First-principles data

The (100) surface of NiAl2 [C2/m] (18.9 Å film) was studied in PBEsol, where its E_vac − EF equals 4.45 eV.
Zn₂Hg₇CdTe₁₀ [P1, No. 1] was studied in PBEsol, where its mean bond length at the Hg site for 4-fold coordination equals 2.816 Å.
A neutral Sn interstitial in CdSnF6 [R-3] (32-atom cell, from the pure elements) was studied in PBE, where its formation enthalpy equals 0.42 eV.
Within LDA, a free-standing 2D crystal of ReMoS₄ [C2/m, No. 12] (1 layer thick) (remark: doubtful: it includes the strain energy of another functional's geometry) is found to have an E_form of -0.81 eV per atom.
Within GFN1-xTB (tight binding), SnC3Si12 [I-4m2] is found to have an energy relative to the composition-weighted average of SnSi₃ and CSi₃ in their P4̄m2 forms of 85.96 meV atom⁻¹.
Within r2SCAN+D3(BJ), a free-standing 2D crystal of ordered InSe₀.₅S₀.₅ [P6₃mc, No. 186] (3-layer-thick film) (remark: doubtful) is found to have an IP of 6.21 eV.
When CuAgS (room-temperature orthorhombic (beta), Cmc21) is measured, the band gap is 1.25 eV (powder, 300 K, diffuse reflectance). Within LDA, CuAgS [Cmcm, No. 63] is found to have a theoretical largest Eg near the Fermi energy of 0.305 eV and a theoretical E_LUMO − E_HOMO of 0.305 eV.
an AlGaPSb(112̄0) slab [R3m, No. 160] (6.2 Å thick film) was studied in HSE06@PBE, where its theoretical electronic band gap equals 0.70 eV.
Within SCAN, a W₃Ge₂Si₄(010) slab [C2/m, No. 12] (6.8 Å thick film) is found to have a theoretical electronic band gap of 0.00 eV.
Within PBE, a Bi_Ru⁰ center in RuBiO₃ [R3c, No. 161] (30-atom supercell) is found to have a DOS within ~0.4 eV of EF of 0.432 states/eV per atom.
Sn₂TiZrSe₈ [P2/m, No. 10] was studied in SevenNet-l3i5 (machine-learned potential) (remark: doubtful: it includes the strain energy of another functional's geometry), where its E_form equals -0.75 eV per atom.
As measured, ZnS (zincblende, F-43m) has a band gap of 3.68 eV (300 K). Within PBEsol, ZnS [Cmc21] is found to have a theoretical electronic band gap of 2.15 eV.
Within PBEsol, the (0001) surface of Ir2ZnSi2 [P-3m1] (16.5 Å film) is found to have a DOS within ~0.2 eV of EF of 0.354 states/eV per atom.
Within HSEsol, MoW₂SiGe₅ [C2, No. 5] (remark: doubtful: it includes the strain energy of another functional's geometry) is found to have an energy relative to the composition-weighted average of W₂MoSi₆ and W₂MoGe₆ in their C222 forms of 15.29 meV atom⁻¹.
Within r2SCAN, a Ge_Al center (site 2 of 2) in rhombohedral Al₄C₃ (1 in every 16 substituted) is found to have a lattice parameter a of 3.356 Å, a length of lattice vector c of 24.87 Å, an average nearest-neighbor distance at the 4-coordinate dopant site of 2.137 Å and a relative change in volume per atom of 1.101 %.
A Sn_In center (site 1 of 2) in 3R-InSe (1 in every 14 substituted) was studied in PET-OMAD-S+D3(BJ) (machine-learned potential), where its substitutional energy equals 0.64 eV.